hybrid DFT (HSE06) gives Y3PS2 [No. 71] a lowest optical-branch frequency at the BZ center (negative for an imaginary mode) of 117.5 cm^-1.

PET-MAD-S 1.6 (machine-learned potential) gives Co2SbAsTe2 [No. 4] (remark: without LO-TO splitting) a highest optical phonon frequency at Γ of 274 cm^-1.

DFT (r2SCAN) predicts that Al4BNP4 [No. 160] has a lowest optical-branch frequency at the BZ center (negative for an imaginary mode) of 79.59 cm^-1.

hybrid DFT (HSE06) gives hexagonal CdTe a calculated bandgap of 1.55 eV. Experimentally, CdTe (P63mc) has a band gap of 1.47 eV (film, UV-Vis absorption).

DFT (r2SCAN) gives Ti6C5 [C2/m] a bulk resistivity at room temperature of 16.3 μΩ-cm.

DFT (PBEsol) gives Li3PO4 [I-42m] (remark: doubtful) a directional harmonic mean hole mass ⟨1/m_h*⟩⁻¹ of 7.438 m₀.

r2SCAN+D3(BJ) predicts that CaAgTeI [No. 166] (remark: without LO-TO splitting) has a highest optical phonon frequency at Γ of 218 cm^-1.

DFT (PBEsol) predicts that MgHfPdIn [No. 216] (remark: doubtful) has an average Fermi velocity of 5.894 10⁵ m/s.